crystal; symmetry; system; functional; calculated smallest valence-to-conduction band gap at the same k-point [eV]; measured
cubic NaLaSn2O6 (sodium lanthanum tin oxide); Fm-3m; -; mBJ; 2.969; -
orthorhombic SnSrZr2O6 (tin strontium zirconium oxide); Cmmm; -; r2SCAN meta-GGA; 2.696; -
SnGe3O8; Cmmm; -4.5% uniaxial strain along [001]; PBEsol+D3; 1.226; -
GeSi3; R3m; +0.75% biaxial strain in the (0001) plane; HSE06@PBE; 1.583; -
rhombohedral NaAgNb2O6 (sodium silver niobium oxide); R3; under 2 GPa; HSE06@PBE; 3.967; -
trigonal YInAlN3 (yttrium indium aluminum nitride); P3m1; -; r2SCAN meta-GGA; 2.385; -
Ruddlesden-Popper distrontium stannate; I4/mmm; (110) plane strained biaxially by +1.6%; HSE06@PBE; 4.635; unstrained Sr2SnO4 (Cmce): optical gap = 4.6 eV (roughly, at an unstated temperature, by optical absorption)
zincblende aluminium nitride; -; fixed GaN cell; PBE0; 5.620; AlN (F-43m): smallest direct gap = 5.93 eV (film, spectroscopic ellipsometry)
MgCdHg2S4; Pmm2; -; HSE06@PBE; 1.610; -
rhombohedral ordered Mg0.5Cd0.5S; R-3m; uniaxial [11-20] strain of -2.4%, laterally clamped; HSE06@PBE; 2.580; -
trigonal HfSnS2Se2; P3m1; uniaxial strain ∥ [11-20]: -1.5%; HSE06 hybrid DFT; 2.096; -
indium(II) selenide; -; two-dimensional (2D) nanosheet; DFT (PBE); 1.463; -
monoclinic Ge6SeTe5; Cm; -; GW (G0W0@PBE); 0.845; -
rhombohedral Cs3RbClI3; R-3m; (10-10) plane strained biaxially by +2%; r2SCAN meta-GGA; 4.345; -
hexagonal silicon(IV) oxide; P6222; (10-10) plane strained biaxially by +2.4%; DFT (PBEsol); 5.423; unstrained SiO2 (P42/mnm): optical gap = 8.75 eV (single crystal, 290 K, optical absorption threshold)
hexagonal MoSSe; P-6m2; -; HSE06 hybrid DFT; 1.279; -
Mg2CdZnSe4; Pm; +1% uniaxial strain along [100]; revPBE; 1.581; -
tetragonal Pb2HfZrO6 (lead hafnium zirconium oxide); P4mm; (100) plane strained biaxially by +2%; mBJ; 3.747; -
trigonal Ga5ScN6 (gallium scandium nitride); P3m1; fixed Ga5AlN6 cell; DFT-LDA; 2.353; -
orthorhombic InBAlAs3; Imm2; -; DFT (PBEsol); 0.174; -
2H-CuScO2; P63/mmc; on the lattice of CuInO2; HSE06 hybrid DFT; 3.862; unstrained CuScO2 (3-layer polytype, R-3m): optical gap = 3.88 eV (powder, UV-vis absorption spectra)
monoclinic Pb6S5Se; C2/m; under 4 GPa; r2SCAN meta-GGA; 0.444; -
triclinic K2Li8TaNbO10; P1; (010) plane strained biaxially by +1.6%; r2SCAN meta-GGA; 4.617; -
rhombohedral NaH6SeO6F; R3; fixed NaH6TeO6F cell; DFT (PBEsol); 3.453; -
monoclinic ordered AlP0.75As0.25; Pm; (100) plane strained biaxially by -0.75%; HSE06@PBE; 2.128; -
orthorhombic TiGe3O8; Immm; fixed TiSi3O8 cell; DFT (PBE); 2.070; -
triclinic Tl2SnSe3 (thallium tin selenide); P-1; -; HSE06 hybrid DFT; 1.359; Tl2SnSe3 (Pnma): band gap = 1.3 eV
CaPbZr2O6; Amm2; at 4 GPa; HSE06@PBE; 4.318; -
rhombohedral Ga4AlP2As3; R3m; -; DFT (PBE); 0.933; -
Sc8AlInN10; P-1; -; DFT (PBE); 1.103; -
In3AlP4; P-43m; -; DFT (PBE); 1.202; In3AlP4 (alloy, P63mc): band gap = 2.05 eV (nanostructure, 300 K, cathodoluminescence)
zinc metasilicate ilmenite; -; -; PBE0@PBE; 6.853; -